- YScO<sub>3</sub> in P3m1, at 4.5 GPa: TPSS theoretical lowest direct bandgap 4.359 eV
- wurtzite AlP: DFT (PBE) theoretical lowest direct bandgap 2.466 eV; vs observed: AlP (F-43m): smallest direct gap = 3.6 eV (298 K, at zone centre)
- MgTe in P6<sub>3</sub>mc, +1% uniaxial strain along [11-20]: HSE06@PBE theoretical lowest direct bandgap 3.220 eV; vs observed: unstrained MgTe (F-43m): band gap = 3.6 eV
- Pb3Zr2TiO9 in Pm, +2% biaxial strain in the (001) plane: DFT (PBE) theoretical lowest direct bandgap 2.597 eV